First-principles data

| compound | symmetry | case | method | remark | result | expt. |
|---|---|---|---|---|---|---|
| B6ScV2 | P6/mmm, no. 191 | - | r²SCAN+rVV10 | - | density of states within about 0.4 eV of the Fermi energy 0.305 states/eV per atom | - |
| MoWCoNi2Si4 | Cm | - | vdW-DF2 | - | density of states within about 0.4 eV of the Fermi energy 0.600 states/eV per atom; energy relative to the composition-weighted average of W2CoNi2Si4 and Mo2CoNi2Si4 in their Imm2 forms 0.425 meV atom⁻¹ | - |
| (101)-oriented Rh5Zn surface | P4/mmm, no. 123 | 5.2 Å thick | DFT (LDA) | - | vacuum work function 5.1 eV | - |
| (010)-oriented Al5NiRh6 surface | Cmmm, no. 65 | 18.8 Å thick | hybrid DFT (HSE06) | - | density of states within about 0.2 eV of the Fermi energy 0.163 states/eV per atom; spin polarization around the Fermi energy -3.63 %; largest single-site spin moment (m_max) 1.411 μB | - |
| Co4Ga3Ta | I4/mmm, no. 139 | - | PET-OMat-S (machine-learned potential) | - | second-order elastic constant C44 99.70 GPa; Poisson's ratio from the Hill-averaged bulk and shear moduli 0.311; longitudinal wave speed cL in a polycrystal 5.094 km/s; polycrystalline transverse sound velocity 2.665 km/s; Debye characteristic temperature from elastic data 381.0 K | - |
| SrCuO2 | Cmcm | (100) surface, 8.9 Å film | BEEF-vdW | - | calculated bandgap 0.0 eV | bulk SrCuO2 (Cmcm): band gap 1.42 eV (single crystal, 300 K, polarized absorption) |
| Ge2Ta | P6_222, no. 180 | - | DFT (PBEsol) | - | density of states within about 0.4 eV of the Fermi energy 0.321 states/eV per atom | - |
| Al3BaMg | I-4m2, no. 119 | lithium at the magnesium position (LiMg), 1 of 9 replaced | DFT (r2SCAN) | - | a-axis lattice constant 4.619 Å; c-axis lattice parameter 11.80 Å; average distance from the dopant site to its 4 nearest neighbors 2.767 Å; relative variation of the volume per atom -0.217 % | - |
| AgCuHgGeSe4 | I-4 | neutral Ge vacancy, 32-atom cell, from the pure elements | SevenNet-0 (machine-learned potential) | - | E_form 2.0 eV | - |
| In5Sn | R32 | (10-10) surface, 8.2 Å film | DFT (LDA) | - | vacuum work function 3.9 eV | - |
| double half-Heusler InNi2SbTi2 | - | - | r²SCAN+rVV10 | doubtful | average electron effective mass 0.74 m0 | - |
| Al6Cu2Ru | P-3m1, no. 164 | lithium at the copper position (LiCu), 1 of 8 replaced | hybrid DFT (HSE06) | - | density of states within about 0.4 eV of the Fermi energy 0.309 states/eV per atom | - |
| (100)-oriented ordered Zr0.75Ti0.25N surface | I4/mmm, no. 139 | 9.0 Å thick | DFT (LDA) | doubtful: it includes the strain energy of another functional's geometry | surface energy γ 1.8 J m⁻² | - |
| (001)-oriented O4TaTi surface | P2_1/c, no. 14 | 10.1 Å thick | hybrid DFT (HSE06) | - | EA 3.5 eV | - |
| ordered GaP0.75Sb0.25 | P1, no. 1 | silicon at the antimony position (SiSb), 1 of 4 replaced | hybrid DFT (HSE06) | doubtful: the cell isn't fully relaxed | calculated largest spacing between adjacent energy levels near the Fermi level 0.808 eV; calculated E_LUMO − E_HOMO 0.000 eV | - |
| GeIr3Ni3Si5 | Pmm2, no. 25 | - | DFT (r2SCAN) | - | calculated density 10.44 g cm⁻³; ⟨dNN⟩ 2.358 Å; a-axis lattice constant 2.914 Å; b-axis lattice constant 3.552 Å; c-axis lattice parameter 14.83 Å; average distance from Ir to its 6 nearest neighbors 2.501 Å | - |